Computed values

intermetallic Hf₅Nb₃ [Pmmn] by r2SCAN -> volume 21 Å³ per atom
titanium manganese germanide (Ti₂MnGe) [F-43m] by r2SCAN -> volume 15 Å³ per atom
scandium molybdenum nitride (Sc₃MoN₄) [P2/c] by r2SCAN -> net magnetic moment 0.0 μB per atom
aluminum tungsten oxide (Al₂WO₆) [P321] by r2SCAN -> density 6.46 g/cm³, energy above competing phases 70 meV/atom, cohesive energy 6.36 eV/atom
Sc3HfH8 [Cmmm] by r2SCAN -> density 5.02 g/cm³, energy above competing phases 1 meV/atom, cohesive energy 3.81 eV/atom, states at Fermi level 0.20 per eV per atom
potassium lithium tin nitride (K₄LiSn₂N₃) [P2₁2₁2₁] by r2SCAN -> volume 28 Å³ per atom
intermetallic Sc₃Ni₈Zn₃Al₂ [Pm-3m] by r2SCAN -> volume 13 Å³ per atom
ZrSi2S6 [P21/c] by r2SCAN+rVV10 -> calculated least direct gap 1.27 eV
intermetallic Mn₂VGa [Fm-3m] by r2SCAN -> volume 14 Å³ per atom [lab value: volume = 14.15 Å³/atom (diffraction)]
manganese iron oxide (Mn₄Fe₆O₁₅) [C2/c] by r2SCAN+U -> formation energy -1.8 eV per atom
Ti4Cr2C5As [P63/mmc] by r2SCAN -> bulk modulus 211 GPa
V9Ni2Si [P-3c1] by r2SCAN -> bulk modulus 212 GPa
gadolinium indium oxide (Gd₃In₅O₁₂) [R-3] by HSE06 -> calculated band gap 3.3 eV
magnesium tantalum beryllium carbide (Mg₂Ta₃Be₁₂C₁₀) [P4/mmm] by PBEsol -> density 6.07 g/cm³, energy above competing phases 74 meV/atom, states at Fermi level 0.10 per eV per atom
yttrium tungsten nitride (Y₂WN₄) [P2₁/c] by r2SCAN -> net magnetic moment 0.0 μB per atom
Ti2RuO [Cmcm] by r2SCAN -> net magnetic moment 0.0 μB per atom